With r2SCAN, we obtain for TiTaNb2 [#225] a ρ_calc of 9.697 g/cm^3, an avg. NN distance r_NN of 2.846 Å, a lattice parameter a of 6.573 Å and a mean bond length between the Nb site and its 8 nearest neighbours of 2.846 Å.
With r2SCAN, we obtain for CaAl2C2 [P-3m1] a computed band-gap energy of 1.11 eV.
Calculations on lanthanum aluminum germanide [#109] with PBEsol yield an average volume per atom of 22.8 Å^3/atom. Experiment gives it a volume of 23.23 Å³/atom (diffraction).
With LDA, we obtain for cubic indium nitride an average volume per atom of 15.0 Å^3/atom. When InN (P63mc) is measured, the volume is 15.39 Å³/atom (diffraction).
Calculations on AlB2N2P [#119] with PBE yield a CBM effective mass of 0.35 mₑ.
Calculations on rock-salt magnesium selenide [#225] with LAK yield an average volume per atom of 20.8 Å^3/atom.
Calculations on villiaumite (sodium fluoride) (pressurized to 1.5 GPa) with PBEsol yield a harmonic average of the effective mass of holes over crystal directions of 2.327 mₑ.
Calculations on hexagonal nickel selenide [#194] with RPBE yield a density of electronic states g(E) within roughly 0.2 eV on either side of the Fermi level of 0.685 states/eV per atom.
Calculations on NaCl-type tin selenide with PBEsol yield a bulk modulus B of 56 GPa. As measured, SnSe (Pnma) has a bulk modulus of 31 GPa (isothermal).
With LDA, we obtain for half-Heusler TaRuSb an average volume per atom of 18.8 Å^3/atom.
With LDA, we obtain for ε-titanium hydride (pressurized to 12 GPa) a bulk modulus B of 205 GPa. Experimentally, TiH2 (I4/mmm) has a bulk modulus of 142 GPa (powder, synchrotron X-ray diffraction to 90 GPa).
Calculations on NbMoSiC [#187] with SevenNet-0 (machine-learned potential) yield an enthalpy of formation of -0.47 eV per atom.
Calculations on zinc-blende ZnSe [F-43m] (+2% uniaxial strain along [111], other dimensions held) with Stillinger-Weber (force field) yield an elastic strain energy of 3.019 meV/atom and a longitudinal stress in uniaxial tension (+) or compression (−) of 2.167 GPa.
Calculations on LiPdAl2 [Fm-3m] with optB88-vdW yield a density of electronic states g(E) within roughly 0.2 eV on either side of the Fermi level of 0.226 states/eV per atom and an average band velocity magnitude at E_F of 10.87 10⁵ m/s.
Calculations on Sc3InB [Pm-3m] (on the lattice of Sc3InN) with r2SCAN yield a lowest zone-centre optic mode frequency (negative when imaginary) of 143.2 cm-1, a λ_e-ph of 0.649 and a 300 K electron mean free path of 2.394 nm.
With PBEsol on HSE06 bands+SOC, we obtain for wurtzite zinc sulfide (pressurized to 8 GPa) a μ_n (directional avg., T = 300 K) of 532.6 cm²/(V s), a mobility of electrons within the basal plane at room temperature of 531.8 cm²/(V s), a c-axis electron mobility μ_n (300 K) of 534.2 cm²/(V s), a Tr(μ_h)/3 at room temperature of 58.85 cm²/(V s), a mobility of holes parallel to the basal plane at room temperature of 67.57 cm²/(V s) and a μ_h,c (300 K) of 41.41 cm²/(V s). Measurements on ZnS (phase not stated) at ambient pressure find a hole mobility of 10 cm²/(V s) (300 K, high-purity) and a hole mobility of 10 cm²/(V s) (single crystal, 300 K). Measurements on ZnS (sphalerite, F-43m) at ambient pressure find an electron mobility of 180 cm²/(V s) (298 K). Measurements on ZnS (wurtzite, P63mc) at ambient pressure find an electron mobility of 165 cm²/(V s) (along c, drift mobility). Measurements on ZnS (α, wurtzite, P63mc) at ambient pressure find an electron mobility of 165 cm²/(V s) (in the basal plane). Measurements on ZnS (β, zincblende, F-43m) at ambient pressure find a hole mobility of 10 cm²/(V s).